Calculated properties

compound, space group, case, theory, remark, result, measured
TlGaBi2, P-4m2, -, DFT (PBEsol), doubtful, density of states within about 0.2 eV of the Fermi level 0.300 states/eV per atom, -
PdNi₂, P3̄m1, -, DFT (LDA), -, density of states within about 0.2 eV of the Fermi level 1.800 states/eV per atom; mean Fermi velocity 2.427 10⁵ m/s; spin polarisation near the Fermi level -77.68 %; largest spin moment on one atom 0.770 μB, -
ordered MoGe₀.₅Si₁.₅, Amm2, -0.8% [100] uniaxial strain, DFT (r2SCAN), -, "density of states within about 0.2 eV of the Fermi level 0.074 states/eV per atom; energy relative to the unstrained cell 1.245 meV/atom; uniaxial stress, positive in tension -3.518 GPa", -
CaZn₂, Imma, -, DFT (PBEsol), -, density of states within about 0.2 eV of the Fermi level 0.516 states/eV per atom; melting point 961.0 K, melting point = 977 K
ordered Ta₀.₇₅Nb₀.₂₅C, C2/m, ε_biax = +1% in the (001) plane, WC, -, density of states within about 0.2 eV of the Fermi level 0.348 states/eV per atom, -
AuTlH₄, Cmmm, -, rev-vdW-DF2, -, density of states within about 0.2 eV of the Fermi level 0.083 states/eV per atom, -
MnZn, Pm3̄m, -, DFT (LDA), -, density of states within about 0.2 eV of the Fermi level 0.606 states/eV per atom; mean Fermi velocity 2.780 10⁵ m/s; spin polarisation near the Fermi level -60.99 %; shear modulus (Hill average) 59.85 GPa; Young's modulus (Hill average) 160.4 GPa; elastic constant C11 184.6 GPa, -
tantalum diselenide (TaSe₂), -, atomically thin sheet, DFT (LDA), -, density of states within about 0.2 eV of the Fermi level 0.612 states/eV per atom, -
phosphorus trioxide (P₂O₃), P4₂/mcm, -, rSCAN, -, density of states within about 0.2 eV of the Fermi level 0.169 states/eV per atom, -
PbSTe, -, "atomically thin sheet, at the lattice parameters of SnSTe", DFT (PBEsol), -, density of states within about 0.2 eV of the Fermi level 1.064 states/eV per atom, -
ZrPtSi2, Pmn21, -1.5% biaxial strain in the (001) plane, DFT (LDA), -, "density of states within about 0.2 eV of the Fermi level 0.273 states/eV per atom; energy relative to the unstrained cell 6.870 meV/atom; mean in-plane stress, positive in tension -4.810 GPa", -
gray antimony (Sb), -, ε_biax = -3% in the (101̄0) plane, revPBE, doubtful, density of states within about 0.2 eV of the Fermi level 0.086 states/eV per atom, -
ZrTiPdSi₃, Amm2, at the lattice parameters of ZrTiNiSi₃, DFT (PBE), -, density of states within about 0.2 eV of the Fermi level 0.684 states/eV per atom, -
SiC, Pmma, at 8 GPa, DFT (PBE), doubtful: the cell's symmetry or starting geometry may have kept it from a lower structure, density of states within about 0.2 eV of the Fermi level 0.308 states/eV per atom; mean Fermi velocity 6.118 10⁵ m/s, -
ordered Sn₀.₅Si₂Ge₁.₅C, R3m, -, DFT (r2SCAN), -, density of states within about 0.2 eV of the Fermi level 0.232 states/eV per atom, -
ScVInC, P6̄m2, -, DFT (r2SCAN), -, density of states within about 0.2 eV of the Fermi level 0.392 states/eV per atom, -
lithium indium oxide (LiInO₂), P4/mmm, at 10 gigapascals, vdW-DF2, -, density of states within about 0.2 eV of the Fermi level 0.127 states/eV per atom, -
HfZr₂Se₆, I4/mmm, -, DFT (PBE), doubtful, density of states within about 0.2 eV of the Fermi level 0.374 states/eV per atom, -
LuPb2AsS6, P4/mmm, -, DFT (r2SCAN), -, density of states within about 0.2 eV of the Fermi level 0.697 states/eV per atom, -
indium (In), Pm3̄m, -, DFT (PBE), -, density of states within about 0.2 eV of the Fermi level 0.571 states/eV per atom; mean Fermi velocity 12.92 10⁵ m/s, -
WTiSe₂Te₂, P3m1, -, PBE+D3(BJ), -, density of states within about 0.2 eV of the Fermi level 0.416 states/eV per atom, -
PtNi3Si4, Pm, +1.5% uniaxial strain along [010], DFT (PBE), -, "density of states within about 0.2 eV of the Fermi level 0.289 states/eV per atom; energy relative to the unstrained cell 1.100 meV/atom; uniaxial stress, positive in tension 1.861 GPa", -
rock-salt HgTe, Fm-3m, -, DFT (r2SCAN), -, density of states within about 0.2 eV of the Fermi level 0.584 states/eV per atom; mean Fermi velocity 7.720 10⁵ m/s; energy relative to the P3221 structure 113.0 meV/atom, -
TaSiC₂, P6₃mc, -, DFT (LDA), -, density of states within about 0.2 eV of the Fermi level 0.343 states/eV per atom, -